BaY2ZnO5 (space group No. 62)
functional: HSEsol
static dielectric constant κ: 18.7
expt.: static permittivity 15.4 (ceramic, microwave frequency)

YbAgGe (space group No. 189)
functional: LDA
ΔHf: -0.58 eV per atom

NiAs-type MnAs
functional: PBE+U
cell volume per atom: 19.7 A^3/atom
expt.: MnAs (Pnma): volume 16.73 Å³/atom (diffraction)

Bi2WO6 (space group Pca21)
functional: r2SCANh
theoretical lowest direct bandgap: 3.32 eV

half-Heusler HfCoSb (space group F-43m)
functional: rVV10
shear modulus of a randomly oriented polycrystal: 78.3 GPa
isotropic modulus of elasticity E: 197 GPa
ν_iso: 0.259
single-crystal elastic constant C11: 260 GPa
single-crystal elastic constant C12: 74.7 GPa
single-crystal elastic constant C13: 74.7 GPa
expt.: Young's modulus 192 GPa (half-Heusler, polycrystal, spark plasma sintered, PEM)

β-GaS (space group No. 194), on the r2SCAN+rVV10 structure
functional: B3LYP
remark: it relaxed far from the starting structure
theoretical lowest direct bandgap: 3.02 eV
expt.: smallest direct gap 3.1 eV (hexagonal layered)

chalcopyrite CdSnAs2 (space group No. 122)
functional: vdW-DF2
longitudinal acoustic velocity (vL): 3.55 km/s
transverse sound velocity: 1.95 km/s
Debye temperature θD: 202 K
expt.: transverse speed of sound 2.06 km/s, Debye temperature 223 K (from elastic constants)

KH3Se2O6 (space group Pbcn)
functional: BLYP
cell volume per atom: 15.9 A^3/atom